{"compound": "VFeP2S6", "space_group": "C2", "system": "at 2 GPa", "method": "HSE06 hybrid DFT", "net moment [μB per atom]": 0.1}
{"compound": "trigonal LaAgOTe", "space_group": "P3m1, No. 156", "method": "r2SCAN meta-GGA", "energy of formation [eV per atom]": -1.7}
{"compound": "ScInAlN3", "space_group": "P3m1", "system": "+1% biaxial strain in the (0001) plane", "method": "GW (G₀W₀@PBE)", "theoretical band gap [eV]": 2.8}
{"compound": "Sn2Ge5Si", "space_group": "R3m", "system": "-3% biaxial strain in the (0001) plane, other dimensions held", "method": "MACE-MPA-0 (machine-learned potential)", "energy relative to the unstrained cell [meV/atom]": 20.31, "mean in-plane stress, positive in tension [GPa]": -4.532}
{"compound": "ZnCdO2", "space_group": "P4/mmm", "system": "at 12 GPa", "method": "DFT (PBEsol)", "density of states at the Fermi level [states/eV per atom]": 0.044}
{"compound": "monoclinic Ga2B3N3P2", "space_group": "Cm, No. 8", "method": "r2SCAN meta-GGA", "mean electron mass [electron masses]": 0.41}
{"compound": "hexagonal ordered Zr0.5Ti0.5Ge", "space_group": "P-6m2, No. 187", "system": "started as P3m1", "method": "r2SCAN meta-GGA", "density of states within about 0.2 eV of the Fermi level [states/eV per atom]": 0.217, "energy relative to the P-6m2 structure [meV/atom]": 0.31}
{"compound": "trigonal La2S2Te", "space_group": "P-3m1, No. 164", "method": "r2SCAN meta-GGA", "theoretical band gap [eV]": 2.2}
{"compound": "monoclinic ordered Sc0.25In0.5Ga0.25N", "space_group": "Cm, No. 8", "method": "PET-MAD-S 1.6+D3(BJ) (machine-learned potential)", "energy of formation [eV per atom]": -0.7}
{"compound": "BaVO2S", "space_group": "Pmm2", "system": "+1.5% uniaxial strain along [010]", "method": "rev-vdW-DF2", "net moment [μB per atom]": 0.2}
{"compound": "rhombohedral ordered Al0.5InGa0.5O3", "space_group": "R3, No. 146", "system": "on the lattice of ScIn2GaO6", "method": "DFT (PBE)", "lowest optical phonon at the zone centre (negative if imaginary) [cm⁻¹]": 111.6}
{"compound": "1T-platinum disulfide", "method": "rev-vdW-DF2", "volume [Å³ per atom]": 18, "observed": "volume = 18.26 Å³/atom (diffraction)"}